| formula | symmetry | system | theory | calculated bandgap [eV] | expt. |
|---|---|---|---|---|---|
| C6H5NSe3 | P21/m | at 1 GPa | DD-PBE0 | 1.52 | - |
| Ni₂TiHfSi₂ | Amm2, no. 38 | (001) plane strained biaxially by +3% | SCAN | 0.00 | - |
| AuCs₂As | Cmcm, no. 63 | cell parameters taken from Cs₂AuSb | HSE06 hybrid DFT | 1.17 | - |
| ordered Ba₀.₈Ca₀.₂O | I4/m, no. 87 | cell parameters taken from Sr₄CaO₅ | B1WC | 3.19 | - |
| 1T-TiSe2 | P-3m1 | +1.5% uniaxial strain along [1-100], other dimensions held | rev-vdW-DF2 | 0.00 | unstrained TiSe2 (1T, normal state (1x1x1), P-3m1): band gap 0.08 eV (300 K, ARPES) |
| AsS₂ | C2/m, no. 12 | [010] axis strained uniaxially by -1% | rev-vdW-DF2 | 0.79 | - |
| PdKF₆ | R3̄m, no. 166 | [11̄00] axis strained uniaxially by -3.6% | PBEsol+DMFT | 0.00 | - |
| Ni₄Mn₂NbTa | P4/mmm, no. 123 | [001] axis strained uniaxially by +0.5% | GGA-PBEsol | 0.00 | - |
| Be5Fe | F-43m | spins ferromagnetic | PBEsol+SOC | 0.00 | - |
| orthorhombic MgSiN2 | Pna21 | at 2 GPa | r2SCAN meta-GGA | 4.90 | MgSiN2 (Pna21) at ambient pressure: band gap 5.6 eV (X-ray emission and absorption) |
| Ni₂TiZrGe₄ | P4mm, no. 99 | - | BEEF-vdW | 0.00 | - |
| Ca2NiCd3Ga4 | P-4m2 | - | HSE06 hybrid DFT | 0.00 | - |
| TaMo15 | Pm-3m | +0.5% biaxial strain in the (001) plane | HSE06 hybrid DFT | 0.00 | - |
| BaCa3Sn2Sb4 | C2 | - | HSE06 hybrid DFT | 0.00 | - |
| C6H4F8N2O6 | P-1 | at 0.5 GPa | HISS | 7.29 | - |
| Li2SnGeS4 | Cm | -1% biaxial strain in the (100) plane | HSE06 hybrid DFT | 2.72 | - |
| FeLaSi | P4/nmm, no. 129 | (100) plane strained biaxially by +3%, remaining dimensions unchanged | HSE06 hybrid DFT | 0.00 | - |
| Ag₂Ni₃Co₅ | Amm2, no. 38 | - | GGA-PBEsol | 0.00 | - |
| orthorhombic MoB | - | [010] axis strained uniaxially by -1.6% | GGA-PBEsol | 0.00 | unstrained MoB (β, Cmcm): band gap 0 eV (metallic, no gap) |
| Ag₆SbPS₆ | R3, no. 146 | - | PBEsol+D3(BJ) | 0.26 | - |
| In2PSb | P-4m2 | - | HSE06 hybrid DFT | 0.00 | - |
| InPdCoHf | P4₂/mmc, no. 131 | - | BEEF-vdW | 0.00 | - |
| CaSr₂BaS₄ | Cmmm, no. 65 | (001) plane strained biaxially by -3% | HSE06 hybrid DFT | 3.09 | - |
| Au5Ge | R32 | - | r2SCAN-L | 0.00 | - |
| Li₅NI₂ | Immm, no. 71 | - | B3LYP | 4.13 | - |
| Zn₂Hg₃Mg₂Te₇ | R3m, no. 160 | (101̄0) plane strained biaxially by -0.75% | HSE06 hybrid DFT | 0.93 | - |
| In₄SiS₄ | Cc, no. 9 | - | PBE0 | 1.56 | - |
| Ti2SnS3Se3 | P3m1 | - | LAK | 0.00 | - |
| Mo₂ZrO₈ | P3̄m1, no. 164 | P = 6 GPa | r2SCAN+rVV10 | 3.35 | - |
| Hg3Zn2S5 | I-4m2 | -0.5% uniaxial strain along [001] | HSE06 hybrid DFT | 1.29 | - |
| CrSi | P2₁/c, no. 14 | - | GGA-PBEsol | 0.00 | CrSi (P213): band gap 0 eV (metallic, no gap) |
| CdNaCO₃F | P6̄m2, no. 187 | - | r2SCAN meta-GGA | 2.88 | - |